Computed values

rhombohedral Ti₂V₃Pd (R3̄m, No. 166) was studied in HSE06, where its formation enthalpy equals -0.18 eV atom⁻¹.
Within PBEsol+SOC, hexagonal cobalt cyanamide (CoCN₂) (P6₃/mmc, No. 194) is found to have an electronic density of states near the Fermi level (within about 0.4 eV) of 0.464 states/eV per atom.
Within PBEsol, tetragonal Al₂GeTe (I4̄2d, No. 122) is found to have a min. optical phonon freq. at Γ (imag. as negative) of 65.89 1/cm.
tetragonal Mo₈SiGe₃ (P422, No. 89) was studied in HSE06, where its electronic density of states near the Fermi level (within about 0.4 eV) equals 0.618 states/eV per atom, its highest phonon frequency at q = 0 for the cell used in the calculation equals 423.6 1/cm and its ΔH_mix relative to Mo₂Si (I4/mcm) and Mo₂Ge (I4/mcm) equals 6.869 meV atom⁻¹.
tetragonal Pd₅Cd (P4/mmm, No. 123) was studied in PET-OMat-S (machine-learned potential) (remark: without LO-TO splitting), where its maximum zone-center phonon frequency (no LO-TO splitting) equals 196 1/cm.
RbN3 (P4/mmm) was studied in PBEsol, where its V/N equals 19.2 Å³/atom.
monoclinic nickel thiogallate (NiGa₂S₄) (C2/m, No. 12) was studied in BEEF-vdW, where its formation enthalpy equals -0.61 eV atom⁻¹.
Within PBEsol, FeB-type lanthanum monosilicide (Pnma, No. 62) is found to have a V/N of 24.8 Å³/atom. Experiment gives it a volume of 25.16 Å³/atom (diffraction).
CaLi2In (Fm-3m) (on the lattice of CaAu2In) was studied in PBEsol, where its electronic density of states near the Fermi level (within about 0.2 eV) equals 0.665 states/eV per atom, its mean magnitude of the group velocity on the Fermi surface equals 3.966 10⁵ m/s, its ħω_p (directional average) equals 4.097 eV and its direction-averaged ρλ equals 14.14 10⁻¹⁶ Ω m².
Within PBEsol, orthorhombic ScZnRhO₄ (Imma, No. 74) (remark: doubtful) is found to have an average electronic part of the relative permittivity of 6.179 and a directionally averaged long-wavelength refractive index of 2.486.
Ba3B2Sn3O12 (P-62m) was studied in PBEsol (remark: without LO-TO splitting), where its maximum zone-center phonon frequency (no LO-TO splitting) equals 1312 1/cm.
Within PBEsol, triclinic CsYIn₂Br₅Cl (P1, No. 1) (remark: doubtful) is found to have an effective mass of electrons of 2.37 m_e.
Within HSE06, rhombohedral BaIn₂PbCl₆ (R3, No. 146) is found to have an elastic stiffness constant C13 of 9.86 GPa, an elastic stiffness constant C33 of 12.51 GPa, an elastic stiffness constant C44 of 6.07 GPa, a VRH Poisson's ratio of 0.351, a longitudinal wave speed c_L in a polycrystal of 2.266 km s⁻¹ and a transverse acoustic velocity v_T in polycrystalline form of 1.087 km s⁻¹.
trigonal MgCd₃STe₃ (P3m1, No. 156) was studied in PBEsol (remark: doubtful), where its average electronic part of the relative permittivity equals 7.462 and its directionally averaged long-wavelength refractive index equals 2.732.
hexagonal YFCl₂ (P6₃/mmc, No. 194) was studied in B3PW91, where its theoretical smallest direct gap equals 6.257 eV.
Within r2SCAN, Y2AlInO6 (P21/c) is found to have a ρ of 5.983 g/cc, a mean distance to the closest neighbouring atom of 2.007 Å, a unit-cell parameter a of 5.322 Å, a lattice constant b of 5.621 Å, a unit-cell parameter c of 9.358 Å and a conventional unit-cell parameter β of 124.5 degrees.
rhombohedral MgLa₂SnO₆ (R3̄, No. 148) (under uniaxial strain of +1.6% in the [0001] direction) was studied in PBEsol, where its min. optical phonon freq. at Γ (imag. as negative) equals -62.79 1/cm, its average electronic part of the relative permittivity equals 4.670, its directionally averaged long-wavelength refractive index equals 2.161 and its extraordinary minus ordinary refractive index equals -0.078.
Within LDA, monoclinic RbKZnSn (P2₁/m, No. 11) (remark: doubtful: the k-points may have missed a band edge, or a crossing of bands) is found to have a theoretical smallest direct gap of 0.535 eV.
Within r²SCAN+D3(BJ), La4Se3SAt4 (Cm) is found to have a min. optical phonon freq. at Γ (imag. as negative) of 36.72 1/cm.
LuScZnIn (I4/mmm) was studied in HSE06, where its bulk modulus equals 70 GPa.
tetragonal Ca₂Na₂SeTeF₂ (P4mm, No. 99) was studied in r2SCAN, where its min. optical phonon freq. at Γ (imag. as negative) equals 58.87 1/cm, its average electronic part of the relative permittivity equals 4.233, its directionally averaged long-wavelength refractive index equals 2.058 and its extraordinary minus ordinary refractive index equals -0.145.
tetragonal BaYSb (P4/nmm, No. 129) was studied in r2SCAN, where its elastic stiffness constant C33 equals 32.27 GPa, its elastic stiffness constant C44 equals 11.93 GPa, its VRH Poisson's ratio equals 0.233, its longitudinal wave speed c_L in a polycrystal equals 3.153 km s⁻¹, its transverse acoustic velocity v_T in polycrystalline form equals 1.861 km s⁻¹ and its Θ_D (elastic) equals 184.9 K.
trigonal Mo₄S₅Se₃ (P3m1, No. 156) was studied in HSE06+D3(BJ), where its theoretical band gap equals 0.89 eV.
Within LAK, MgAuP (P4/nmm) is found to have an electronic density of states near the Fermi level (within about 0.2 eV) of 0.039 states/eV per atom.
Within HSE06+D3(BJ), 4H-SnS2 (P63mc) is found to have a theoretical smallest direct gap of 2.411 eV. As measured, SnS2 (CdI2 type (C6), P-3m1) has a smallest direct gap of 2.88 eV (direct transition, optical absorption).
hexagonal lead(II) telluride (PbTe) (P6₃/mmc, No. 194) was studied in r²SCAN+rVV10, where its V/N equals 42.2 Å³/atom. In the lab, PbTe (Fm-3m) shows a volume of 33.61 Å³/atom (298 K, diffraction).
Within PBEsol, Cu2ZnSnSe4 (I-42m) is found to have a unit-cell parameter a of 5.661 Å, a unit-cell parameter c of 11.31 Å, a ρ of 5.747 g/cc, a mean distance to the closest neighbouring atom of 2.417 Å, a smallest first-neighbour distance of tin of 2.593 Å and a longest center-to-vertex distance in the Sn coordination polyhedron of 2.593 Å. Experimentally, it has a = 5.692 Å (polycrystal, powder X-ray diffraction) and a density of 5.67 g/cm³ (stannite, 298 K).
Within PBEsol, monoclinic Pt₄Pd₄MgCd (C2/m, No. 12) (remark: doubtful: it relaxed to a cell whose proportions differ from the given one's by over 8%) is found to have a formation enthalpy of -0.26 eV atom⁻¹.
Within r²SCAN+SOC, rhombohedral cadmium carbodiimide (CdCN₂) (R3̄m, No. 166) is found to have a V/N of 8.8 Å³/atom.
Within PET-OMat-S (machine-learned potential), RbLiSnCl6 (P312) (at 3 GPa) is found to have a V/N of 26.7 Å³/atom.
Au2ZnCl4 (I-4) was studied in WC, where its effective mass of electrons equals 0.28 m_e.
Within PBEsol+D3(BJ), cubic Mg₆PbO₈ (Fm3̄m, No. 225) is found to have a bulk modulus of 135 GPa.